Computed values

BiCu3La3Sb3 (space group R3c, #161) | r2SCAN | bulk modulus: 72 GPa
Fe3Ge2O8 (space group C2/m, #12) | r2SCAN+U | density: 4.82 g/cm³ | energy above competing phases: 64 meV/atom
ordered In0.5Al0.5F3 (space group P312, #149) | r2SCAN | volume: 11.8 Å³ per atom
Hf2BeSi (space group Amm2), (013) surface | r2SCAN | surface energy: 2.44 J/m²
3R-copper(I) chromite, temperature: 300 | r2SCAN | share of the heat-carrying phonons' scattering that is by four-phonon collisions at 300 K by the Boltzmann equation in r2SCAN: 15.7 % | free path beyond which half of the heat is carried at 300 K by the Boltzmann equation in r2SCAN: 144.8 nm | rise in the lattice thermal conductivity in r2SCAN at 300 K with one isotope of each element: 3.3 %
AuBi2Hf5 (space group I4/mcm, #140) | r2SCAN+rVV10 | formation energy: -0.30 eV per atom
AgAuK2 (space group Cmcm, #63) | r2SCAN+rVV10 | magnetic moment: 0.00 μB per atom
BGaGe2O12Si2Tl2 (space group I41, #80) | HSE06 | calculated least direct gap: 5.59 eV
Cs4GeSnTe8Zn2 (space group P-1, #2) | r2SCAN+rVV10 | density: 4.88 g/cm³ | energy above competing phases: 1 meV/atom | cohesive energy: 2.90 eV/atom
LiNaS2Sn (space group Cmc21, #36) | rev-vdW-DF2 | magnetic moment: 0.00 μB per atom
CoGeH2Tb (space group P63/mmc, #194) | r2SCAN | phonon-limited resistivity at 300 K along the best direction in r2SCAN: 34.42 μΩ cm | ratio of the highest to the lowest resistivity by direction in r2SCAN: 1.45 | phonon-limited resistivity at 77 K by Ziman's formula in r2SCAN: 6.20 μΩ cm | rise of the phonon-limited resistivity with temperature at 300 K in r2SCAN: 0.376 % per K | Drude lifetime of the electrons at 300 K in r2SCAN: 7.1 fs | plasma energy in r2SCAN: 4.24 eV
Co4Ga3Ta (space group I4/mmm, #139) | r2SCAN, with independent particles | film's extinction coefficient k at 193 nm: 2.36 | film's refractive index n at 193 nm: 2.23 | thickness for an optical density of 3 at 193 nm: 44 nm
ClCuIn2Se3 (space group Cm, #8) | HSE06+D3 | formation energy: -0.67 eV per atom
molybdic anhydride (MoO3) (space group R3c, #161) | r2SCAN | volume: 13.5 Å³ per atom; vs experimental value: MoO3 (Pnma): volume = 12.68 Å³/atom (293 K, diffraction)
TiW (space group Fd-3m, #227) | r2SCAN | spin polarisation of the current, negative for the minority spin: 18 % | lowest plasma frequency of any direction: 6.49 eV | highest plasma frequency of any direction: 6.49 eV | resistivity times mean free path: 5.6 10⁻¹⁶ Ω m² | resistivity times mean free path, along the best axis: 5.6 10⁻¹⁶ Ω m² | resistivity times mean free path, along the worst axis: 5.6 10⁻¹⁶ Ω m²
BiLiSe2 (space group Fd-3m, #227) | r2SCAN | magnetic moment: 0.00 μB per atom